* BaSrGe₂O₆ [Fm3̄m]: MACE-MPA-0 (machine-learned potential) bulk modulus 162 GPa
* Ni₂Au [Fd3̄m]: PET-OMat-S (machine-learned potential) volume 13.0 Å³/atom
* Cs₂SrMnI₆ [Fm3̄m]: HSEsol mean electron mass 0.28 m_e
* AgAu [Pmma]: mBEEF volume 17.2 Å³/atom
* HfAgGe [P-6m2]: mBEEF calculated band gap 0.00 eV
* Hg₃S₂Se [Immm], at the lattice parameters of Cd₃S₂Se: vdW-DF3-opt2 calculated band gap 0.00 eV
* Ti₄ZnCoN₂ [Amm2]: DFT (LDA) (remark: doubtful: it includes the strain energy of another functional's geometry) energy of mixing from Ti2ZnN and Ti2CoN in the Cmcm structure -3.802 meV/atom
* AlGaSe₂ [Cm]: r2SCAN+D3(BJ) mean distance from the Se site to its 3 nearest neighbours 2.461 Å
* trichromium silicide (Cr₃Si) [Fm3̄m], uniaxial strain ∥ [001]: +1.6%: DFT (LDA) (remark: doubtful) lowest optical phonon at the zone centre (negative if imaginary) 167.5 cm⁻¹
* Lu2In3Ga3N8 [P3m1]: DFT (LDA) mean electron mass 0.13 m_e
* V₄Ir [C2/m]: DFT-PBEsol volume 13.1 Å³/atom
* Zr2Co2Ag [C2/m]: DFT-r2SCAN lattice constant a 8.507 Å, lattice constant b 5.276 Å, lattice constant c 4.257 Å, density 8.193 g/cm³, mean distance to the nearest neighbour 2.450 Å, mean distance from Ag to its 4 nearest neighbours 2.632 Å
* Hg₂Zn₂Se₃Te [Cm]: DFT-PBEsol energy of formation -0.37 eV/atom
* HfNb₂Mo [P4/mmm], shear strain of +4.5% between the [001] and [100] directions: optB88-vdW density of states within about 0.2 eV of the Fermi level 1.216 states/eV per atom, mean Fermi velocity 4.240 10⁵ m/s, energy relative to the unstrained cell 4.648 meV/atom, shear stress 1.800 GPa
* Pb2SeS [P4/mmm]: DFT-HSE06 calculated band gap 0.68 eV; vs expt.: PbS0.5Se0.5 (alloy, Fm-3m): band gap 0.33 eV (300 K)
* TaReMoP₃ [Cm]: DFT-PBEsol lowest optical phonon at the zone centre (negative if imaginary) 123.8 cm⁻¹, electron-phonon coupling constant λ 0.315, electrons' mean free path at 300 K 7.702 nm
* MgAgSn [F4̄3m]: DFT-PBEsol bulk modulus 64 GPa
* NiAlGe [F4̄3m], uniaxial strain ∥ [110]: +1.6%: HSEsol lowest optical phonon at the zone centre (negative if imaginary) 209.7 cm⁻¹
* Ta₂WV [P4/mmm]: DFT-HSE06 (remark: doubtful: it includes the strain energy of another functional's geometry) energy of formation -0.02 eV/atom
* Si₄Ge₃Sn [Pm]: HSEsol+SOC calculated band gap 0.32 eV
* Zn₃CdSSe₂Te [Pm]: PET-OMat-S+D3(BJ) (machine-learned potential) transverse speed of sound in a polycrystal 2.006 km/s, elastic Debye temperature 230.1 K
* LaAlS₂ [P2₁/m]: DFT-r2SCAN hole mass (harmonic mean over directions) 0.775 m_e, highest zone-centre vibration of the computed cell 425.0 cm⁻¹
* Ba2SiTe4 [P21/m]: PBEsol+D3(BJ) (remark: doubtful: it includes the strain energy of another functional's geometry) energy of formation -1.02 eV/atom
* Ca₂Ge₂PAs₃ [C2]: AK13 calculated band gap 1.19 eV